Simulation summary

crystal, space group, case, theory, result, lab value
quartz (SiO2), P3_221, -, DFT-r2SCAN, cell volume per atom 12.7 Å³/atom, volume 12.62 Å³/atom (diffraction)
Nb4N5, I4/m, -, DFT-PBE, lattice parameter a 6.891 Å; unit-cell parameter c 4.290 Å; crystallographic density D_x 7.200 g/cm^3; mean nearest-neighbour distance 2.115 Å; average bond length from N to its 4 closest atoms 2.156 Å, "a = 6.873, c = 4.298 Å (diffraction)"
Si5C, I-4m2, "neutral missing Si atom (site 2 of 3), calculated in a cell of 54 atoms", GFN1-xTB (tight binding), density of electronic states g(E) within roughly 0.4 eV on either side of the Fermi level 0.149 states/eV per atom, -
ordered Sn0.125Ge0.875, Cm, "Ga substituting for Sn, 1 out of 4", DFT-PBEsol, lattice parameter a 15.17 Å; lattice parameter b 4.029 Å; unit-cell parameter c 7.075 Å; average bond length at the dopant site (4 nearest neighbors) 2.448 Å; atomic volume change ΔΩ/Ω_0 -1.716 %, -
(11-20) TiSiC2 surface, P3m1, 8.1 Å thick layer, DFT-PBEsol, mean nearest-neighbour distance 1.876 Å; film thickness t from the outermost nuclear positions 6.803 Å; closest atom–atom distance 1.791 Å, -
Bi4PO4Cl, C2/m, -, DFT-PBE, bulk modulus B_0 47 GPa, -
MoTaTe4, P-6m2, "neutral Mo on the Ta site, calculated in a cell of 24 atoms", rev-vdW-DF2, average displacement of first-nearest-neighbor atoms away from the defect site -0.046 Å, -
beta-tin Si, -, "neutral vacancy, calculated in a cell of 32 atoms", GFN1-xTB (tight binding), density of electronic states g(E) within roughly 0.4 eV on either side of the Fermi level 0.510 states/eV per atom, -